DFT results

Calculations on CsH (Pm-3m) with GW (G0W0@PBE) yield a theoretical minimum direct band gap of 4.453 eV. In experiments on CsH (Fm-3m), the band gap is 4.4 eV (at zero pressure).
With DFT-HSE06, we obtain for Rb4CuAu3O8 (Cm) (at 1.5 GPa) (remark: doubtful: two programs disagree under PBEsol) a theoretical minimum direct band gap of 2.463 eV.
With DFT-HSE06, we obtain for B2 SrSe a theoretical minimum direct band gap of 2.181 eV and a directional harmonic mean hole mass ⟨1/mh*⟩⁻¹ of 0.348 m₀. In the lab, SrSe (NaCl type, Fm-3m) shows a smallest direct gap of 4.47 eV (single crystal, 2 K, direct gap at X point).
With HSEsol, we obtain for tetragonal AgGaS2 (+2% uniaxial strain parallel to [100]) a theoretical minimum direct band gap of 2.131 eV. Experiment gives unstrained AgGaS2 (I-42d) a band gap of 2.62 eV (298 K).
Calculations on C5H7N11O6 (No. 2) (under an applied pressure of 2 GPa) with HSE06+D3(BJ) yield a theoretical minimum direct band gap of 3.062 eV.
Calculations on Pb3Hg2Sn3S8 (No. 8) with B1WC (remark: doubtful) yield a theoretical minimum direct band gap of 0.682 eV.
Calculations on CsBiSSe (R3m) (-0.8% biaxial strain in the (0001) plane) with DD-r2SCANH yield a theoretical minimum direct band gap of 2.538 eV.
Calculations on CsRbCa2Bi2 (No. 99) with WC yield a theoretical minimum direct band gap of 1.023 eV.
With HSE06+D3(BJ), we obtain for Zr2PtS4Se2 (Cm) a theoretical minimum direct band gap of 1.611 eV.
With DFT-HSE06, we obtain for a sheet of CdI2 a theoretical minimum direct band gap of 3.688 eV.
Calculations on wakefieldite (YVO4) with DD-RSH-CAM yield a theoretical minimum direct band gap of 6.102 eV. As measured, YVO4 (I41/amd) has an optical gap of 4.0 eV (absorption edge, approximate).
Calculations on GeCl3 (No. 148) (under an applied pressure of 2 GPa) with evGW0@r2SCAN yield a theoretical minimum direct band gap of 6.915 eV and a median optical transition energy of 12.23 eV.
With DFT-HSE06, we obtain for ordered InTe0.5S0.5 (No. 46) a theoretical minimum direct band gap of 0.372 eV.
Calculations on C13H11Br2N2Sb (No. 8) with r2SCAN+D3(BJ) yield a theoretical minimum direct band gap of 2.305 eV.
With DD-r2SCANH, we obtain for CaV2O6 (C2/m) (-1.5% uniaxial strain along [010]) a theoretical minimum direct band gap of 5.538 eV.
With DFT-HSE06, we obtain for Zn3PbHg2S6 (No. 1) a theoretical minimum direct band gap of 2.124 eV, a polycrystalline shear modulus in the Voigt-Reuss-Hill approximation of 16.40 GPa, a Hill Young's modulus EH of 45.08 GPa, a Voigt-Reuss-Hill Poisson ratio ν_VRH of 0.374, a longitudinal wave speed cL in a polycrystal of 3.764 km s⁻¹ and a polycrystalline transverse sound velocity of 1.688 km s⁻¹.
Calculations on ordered ZnSe0.5S0.5 (No. 26) with GW (G0W0@PBEsol) yield a theoretical minimum direct band gap of 2.663 eV and a median optical transition energy of 6.836 eV.
With LDA (VWN), we obtain for Cs4Au2PBi (No. 38) a theoretical minimum direct band gap of 0.727 eV.
With DFT-HSE06, we obtain for SrCaCu4O6 (No. 11) a theoretical minimum direct band gap of 0.597 eV.
Calculations on Cd3BaO4 (No. 65) with LAK yield a theoretical minimum direct band gap of 0.771 eV.
With DFT-HSE06, we obtain for Zn2OCl2 (No. 70) (+1% uniaxial strain parallel to [001]) a theoretical minimum direct band gap of 3.946 eV, a directional harmonic mean hole mass ⟨1/mh*⟩⁻¹ of 1.316 m₀, a strain energy of 0.385 meV atom⁻¹ and a uniaxial tensile stress (negative in compression) of 0.829 GPa.
With GW (G0W0@r2SCAN), we obtain for PbSnS2 (No. 38) (+2% equibiaxial strain in (001)) (remark: doubtful: the k-points may have missed a band edge, or a crossing of bands) a theoretical minimum direct band gap of 1.550 eV.
Calculations on Rb2InBiBr6 (No. 146) with PBE0 yield a theoretical minimum direct band gap of 2.925 eV.
Calculations on PbZrO3 (No. 99) (fixed PbSnO3 cell) with WC yield a theoretical minimum direct band gap of 2.440 eV.
With DFT-PBEsol, we obtain for AgLiWO4 (No. 82) a theoretical minimum direct band gap of 3.136 eV.
Calculations on PdTe2Br6 (No. 2) with DFT (LDA) yield a theoretical minimum direct band gap of 1.411 eV.
Calculations on Mg2Hf2Pt4SbAs3 (C2) (-2.4% biaxial strain in the (001) plane, other dimensions held) with revM06 (remark: doubtful) yield a theoretical minimum direct band gap of 0.974 eV.
Calculations on CsYHgSe3 (No. 63) (-0.75% uniaxial strain parallel to [010]) with TASK yield a theoretical minimum direct band gap of 2.487 eV. In experiments on unstrained CsYHgSe3 (Cmcm), the band gap is 2.54 eV (single crystal, (001) face, single-crystal optical absorption).
Calculations on Ba2Sr2Se3Te (No. 47) ((001) plane strained biaxially by +2%, remaining dimensions unchanged) with DFT-HSE06 yield a theoretical minimum direct band gap of 2.740 eV, a strain energy of 7.606 meV atom⁻¹ and an average in-plane normal stress (+ tensile, − compressive) of 1.663 GPa.
Calculations on KBaP (No. 216) with QSGW yield a theoretical minimum direct band gap of 2.566 eV.
Calculations on Ti6Ga2Se (No. 225) with DFT-r2SCAN yield a theoretical minimum direct band gap of 0.218 eV.
Calculations on AuPSe2 (Pm) with HSE06+D3(BJ) yield a theoretical minimum direct band gap of 0.792 eV.